| Crystal | Space group | Case | Theory | Remark | Result | observed |
|---|---|---|---|---|---|---|
| monoclinic CCl3F3Si | C2/m | at 3 GPa | BEEF-vdW | - | electron band mass 2.10 m_e | - |
| orthorhombic Sc2PSbO8 | Cmmm | - | DFT (r2SCAN) | - | electron band mass 0.40 m_e | - |
| orthorhombic CsYHgSe3 (cesium yttrium mercury selenide) | Cmcm | -0.75% uniaxial strain along [010] | hybrid DFT (HSE06) | - | theoretical direct band gap 2.386 eV; strain-induced change in total energy 0.185 meV/atom; stress along the uniaxial loading direction (positive for tension) -0.219 GPa | unstrained CsYHgSe3 (Cmcm): band gap 2.54 eV (single crystal, (001) face, single-crystal optical absorption) |
| tetragonal K2PbBr6 (potassium lead bromide) | I4/m | - | PET-OMat-S+D3(BJ) (machine-learned potential) | - | heat of formation -1.3 eV per atom | - |
| monoclinic TiNbGe2Si2 | C2 | - | DFT (PBEsol) | - | DOS within ~0.2 eV of EF 0.285 states/eV per atom | - |
| rhombohedral LuRhH6 (lutetium rhodium hydride) | R-3m | - | DFT (r2SCAN) | - | heat of formation -0.4 eV per atom | - |
| TiCr2S6 | C2/m | - | DFT (LDA) | doubtful: the run may have ended in a false, metastable or unconverged electronic or spin state | net magnetization 0.0 μ_B/atom | - |
| FeNi | Pm-3m | - | WC | - | DOS within ~0.2 eV of EF 1.586 states/eV per atom; mean magnitude of the group velocity on the Fermi surface 2.630 10⁵ m/s; spin polarization around the Fermi energy -78.70 %; maximum site-projected spin moment 2.735 μB | Fe0.5Ni0.5 (alloy, Fm-3m): ordered moment 2.54 μB (single crystal, for Fe, 300 K, disordered, neutron scattering) |
| GeSnSSe3 | Cm | - | r²SCAN+rVV10 | - | harmonic mean of the directional hole effective masses 0.471 m_e | - |
| monoclinic Al3B3N5Sb | Cm | at 2.5 GPa | DFT (r2SCAN) | doubtful: the k-mesh, or the interpolation on it, may be too coarse | DOS within ~0.4 eV of EF 0.145 states/eV per atom | - |
| hexagonal MgMoN2 (magnesium molybdenum nitride) | P63mc | - | hybrid DFT (HSE06) | - | theoretical direct band gap 2.108 eV; median photon energy of the optical transitions 5.155 eV | - |
| orthorhombic Mg-Lu-Rh-Cu compound MgLu3Rh3Cu2 | Amm2 | +0.8% biaxial strain in the (001) plane | DFT (r2SCAN) | - | maximum distance from Rh to its first-shell neighbors 2.907 Å; perpendicular strain ε⊥ along the (001) normal -0.907 % | - |